With DFT-r2SCAN, we obtain for GaAl2N2Sb in P21 an electron band mass of 0.28 m_e. Calculations on BiCu2Tl in Pmmn with DFT-HSE06 yield an E_f of 0.1 eV/atom. With PET-OMat-S (machine-learned potential), we obtain for AgPd2Zn in P4/mmm a V/N of 16 Å3/atom. Calculations on MgZnS2 in R-3m with DFT-PBEsol yield a static k value of 8. With DFT-PBEsol, we obtain for As2O8Sr3 in R-3m an ω_max(Γ) of the simulation cell of 852.6 cm⁻¹. Calculations on GaNaO4Zn2 in I-42m (-1% biaxial strain in the (110) plane) with DFT-PBEsol yield an energy relative to the unstrained structure of 1.131 meV atom⁻¹ and an average in-plane normal stress (+ tensile, − compressive) of -1.460 GPa. With DFT-HSE06, we obtain for O2Si in P6_322 (+2.25% shear strain between [11-20] and [1-100]) a calculated lowest direct band-gap energy E_dir of 7.340 eV, an energy relative to the unstrained structure of 1.236 meV atom⁻¹ and a shear stress component of 1.124 GPa. Experimentally, unstrained O2Si (P42/mnm) has an optical gap of 8.75 eV (single crystal, 290 K, optical absorption threshold). Calculations on HfSiTi in P-62m with DFT-PBEsol yield an electrical resistivity at 300 K of 27 μΩ cm.